Simulation summary

DFT (PBEsol) run on Cu3As (Pm-3n) finished: theoretical energy band gap = 0.00 eV
r2SCAN meta-GGA run on Ba2CuB2O6 (R-3m) finished: atomic volume = 12.4 Å³ per atom [experiment: Ba2CuB2O6 (Pnma): volume = 14.30 Å³/atom (diffraction)]
r2SCAN meta-GGA run on AuPt3Hf4 (Pm, No. 6) finished: θ_D^el = 237.7 K
DFT (PBEsol) run on Bi6TeO12 (R-3, No. 148) finished: effective mass of electrons = 0.98 mₑ
HSE06+D3(BJ) run on ScHSSe (Cmc21) finished: effective mass of electrons = 0.88 mₑ
r2SCAN-L run on BaFeRhO6 (P312), at 4.5 GPa (remark: doubtful) finished: atomic volume = 13.5 Å³ per atom
r2SCAN meta-GGA run on In4BaAs2 (R-3m), on the lattice of Li4BaAs2 finished: average DOS within approximately ±0.2 eV of the Fermi level = 0.592 states/eV per atom
DFT (PBEsol) run on CsScMnBr6 (P312) (remark: doubtful) finished: effective mass of electrons = 5.05 mₑ
evGW@r2SCAN run on SnBaF6 (Fm-3m, No. 225), (111) biaxial strain, ε = +0.8% finished: theoretical energy band gap = 11.86 eV
SevenNet-0 (machine-learned potential) run on In2Ir2Ca (I4/mmm, No. 139), under uniaxial strain of +3% in the [001] direction finished: strain energy = 4.421 meV per atom, uniaxial stress (tension positive) = 2.191 GPa
r2SCAN+D3(BJ) run on AsS2 (C2/m, No. 12), under uniaxial strain of -1% in the [010] direction finished: theoretical energy band gap = 1.05 eV
PET-OMat-S (machine-learned potential) run on AgCo3Ir2 (P3m1, No. 156) finished: atomic volume = 13.4 Å³ per atom